[r²SCAN+rVV10] AgScSe₂ (P3̄m1): calculated energy gap = 0.92 eV
[GW (G0W0 from r²SCAN)] KLi₆AsSe₂ (R3̄m), start: r²SCAN: calculated energy gap = 3.29 eV
[r²SCAN+rVV10] RbZnPS₄ (I4̄): calculated energy gap = 2.96 eV
[HSE06] ReO3-type calcium hexafluorozirconate: calculated energy gap = 9.32 eV
[HSE06] K₂AgBiCl₆ (Fm3̄m): calculated energy gap = 2.71 eV
[HSE06] (H₃O)AlF₄ (C2/m): calculated energy gap = 9.50 eV
[HSE06] Ti₃Ir₃Bi₂Sb (P3m1): calculated energy gap = 1.59 eV
[PBE] Ti₂MnAl (F4̄3m): calculated energy gap = 0.00 eV
[DD-r²SCANH with spin-orbit coupling] Rb₂TeBr₂F₄ (I4/mmm): calculated energy gap = 4.16 eV
[HSE06] Mg2AlCSb (P4/mmm): calculated energy gap = 0.00 eV
[PBE] DyRhSi (Pnma) (remark: 4f levels left out): calculated energy gap = 0.00 eV
[HSE06] Sr2LuNbO6 (I4mm): calculated energy gap = 4.50 eV
[LAK] SrZn2P2 (P-3m1): calculated energy gap = 1.46 eV; vs observed: band gap 1.7 eV (powder, diffuse reflectance)
[HSE06] HgS (Pnma): calculated energy gap = 2.38 eV; vs observed: HgS (α (cinnabar, hexagonal), P3121): band gap 2.0 eV
[r²SCAN+U] Mn₂FeCrO₆ (Ibca): calculated energy gap = 1.00 eV
[HSE06] lithium oxide (Fm3̄m): calculated energy gap = 6.65 eV; vs observed: band gap 8.0 eV